{"formula": "NbMnB4", "sg": "Pmmm", "xc": "PET-OMat-S (machine-learned potential)", "V/N [Å3/atom]": 8.7}
{"formula": "CoPt2Ni", "sg": "P3m1", "xc": "WC", "calculated VBM–CBM gap [eV]": 0.00}
{"formula": "TaNbSi2C4", "sg": "P3m1", "case": "P3m1 order with 30% unlike pairs", "xc": "DFT-LDA", "remark": "doubtful: it includes the strain energy of another functional's geometry", "ΔEf [eV per atom]": 0.06}
{"formula": "Si4C3Ge", "sg": "Pm", "case": "-1% biaxial strain in the (001) plane", "xc": "GGA-PBEsol", "V/N [Å3/atom]": 12.3}
{"formula": "NbP2", "sg": "C2/m", "xc": "SevenNet-0 (machine-learned potential)", "ΔEf [eV per atom]": -0.70}
{"formula": "3C-SiC", "sg": "F-43m", "case": "+1% biaxial strain in the (001) plane, other dimensions held", "xc": "SCAN", "elastic strain energy [meV per atom]": 3.558, "average in-plane stress (σxx + σyy)/2 (tensile > 0) [GPa]": 5.257}
{"formula": "CdHgBr2I2", "sg": "Pmm2", "xc": "PBE+D3(BJ)", "electron band mass [mₑ]": 0.25}
{"formula": "ZnSnS2", "sg": "P4mm", "xc": "rev-vdW-DF2", "ΔEf [eV per atom]": -0.40}
{"formula": "beta-Sb2Te3", "case": "at 4 GPa", "xc": "PBE+D3(BJ)", "V/N [Å3/atom]": 28.0, "measured": "Sb2Te3 (R-3m) at ambient pressure: volume = 31.24 Å³/atom (diffraction)"}
{"formula": "RbNbSe3", "sg": "Amm2", "xc": "SevenNet-l3i5 (machine-learned potential)", "ΔEf [eV per atom]": -0.80}
{"formula": "MgO", "sg": "Fm-3m", "case": "-2.4% biaxial strain in the (001) plane", "xc": "GGA-PBEsol", "ε∞ (isotropic average)": 3.234, "directionally averaged long-wavelength refractive index": 1.798, "birefringence n∥ − n⊥ relative to the optic axis": 0.027, "measured": "unstrained MgO (Fm-3m): electronic permittivity = 2.95 (table mostly at 300 K); unstrained MgO (periclase, Fm-3m): refractive index = 1.74 (visible light)"}
{"formula": "Co3Fe", "sg": "Pm-3m", "xc": "GGA-PBE", "V/N [Å3/atom]": 11.1}
{"formula": "Nb4C3Hf", "sg": "P63/mmc", "case": "+3% biaxial strain in the (0001) plane", "xc": "PET-OMAD-S (machine-learned potential)", "V/N [Å3/atom]": 14.0}
{"formula": "Sc2GaN3", "sg": "P-3m1", "case": "+1% biaxial strain in the (0001) plane", "xc": "GW (G0W0@PBE)", "calculated direct gap Eg,dir [eV]": 3.064}
{"formula": "LiSr3IrO6", "sg": "R-3c", "case": "+0.5% biaxial strain in the (0001) plane", "xc": "GGA-PBE", "density of states N(E) averaged over approximately EF ± 0.4 eV [states/eV per atom]": 0.368, "spin polarization near the Fermi level [%]": -58.92, "maximum atom-resolved spin moment [μ_B]": 1.093}
{"formula": "Pb3Ti2SnO9", "sg": "P4/mmm", "case": "at 3 GPa", "xc": "r2SCAN meta-GGA", "electron band mass [mₑ]": 0.74}